Computed values

CsMg<sub>2</sub>P<sub>3</sub>O<sub>10</sub> (space group Pbcn) by HSE06 => calculated smallest valence-to-conduction band separation at the same k-point 6.85 eV
Bi17Sc6InO36 (space group P1) by r2SCANh => calculated smallest valence-to-conduction band separation at the same k-point 3.48 eV, calculated band-gap energy (incl. SOC) 3.19 eV, crystal density 7.86 g/cm3, energy above the convex hull of competing phases 72 meV/atom
Cs<sub>2</sub>AgNbS<sub>4</sub> (space group Fddd) by r2SCAN => calculated smallest valence-to-conduction band separation at the same k-point 2.60 eV
AgCuCdSiS4 (space group I-4) by HSE06 => calculated smallest valence-to-conduction band separation at the same k-point 2.15 eV
Bi<sub>2</sub>Sn<sub>3</sub>Te<sub>6</sub> (space group R-3m) by HSE06 => calculated smallest valence-to-conduction band separation at the same k-point 0.56 eV
LaNb<sub>7</sub>O<sub>12</sub> (space group P2<sub>1</sub>/c) by HSE06 => calculated smallest valence-to-conduction band separation at the same k-point 1.24 eV, calculated band-gap energy (incl. SOC) 1.24 eV, crystal density 6.60 g/cm3, energy above the convex hull of competing phases 1 meV/atom
Ca3PN (space group Pm-3m) by HSE06 => calculated smallest valence-to-conduction band separation at the same k-point 1.63 eV, crystal density 2.64 g/cm3, energy above the convex hull of competing phases 27 meV/atom
La<sub>4</sub>O<sub>4</sub>Se<sub>3</sub> (space group Amm2) by HSEsol => calculated smallest valence-to-conduction band separation at the same k-point 2.37 eV, calculated band-gap energy (incl. SOC) 2.33 eV, crystal density 6.32 g/cm3, energy above the convex hull of competing phases -34 meV/atom [experiment: optical gap 1.9 eV (roughly, at an unstated temperature, by diffuse reflectance), density 6.18 g/cm³ (X-ray density)]
CdAl<sub>4</sub>As<sub>4</sub>Se (space group R3m) by HSE06+D3 => calculated smallest valence-to-conduction band separation at the same k-point 2.59 eV, calculated band-gap energy (incl. SOC) 2.07 eV, crystal density 4.32 g/cm3, energy above the convex hull of competing phases 10 meV/atom
Ca2PbSi3O9 (space group P-1) by HSE06 => calculated smallest valence-to-conduction band separation at the same k-point 5.78 eV
Ag<sub>2</sub>CdSiTeS<sub>3</sub> (space group Cm) by HSE06 => calculated smallest valence-to-conduction band separation at the same k-point 1.73 eV
TlYTe<sub>4</sub> (space group P4/nbm) by HSE06 => calculated smallest valence-to-conduction band separation at the same k-point 1.61 eV